{"formula": "Ca2BiVO6", "sg": "Cmc21", "xc": "r2SCAN meta-GGA", "static k value": 12.3, "experiment": "static permittivity 11.9 (by microwave resonance, on a polycrystal)"}
{"formula": "Zr2(AsO4)2(SO4)", "sg": "Cc", "xc": "r2SCAN meta-GGA", "static k value": 8.8}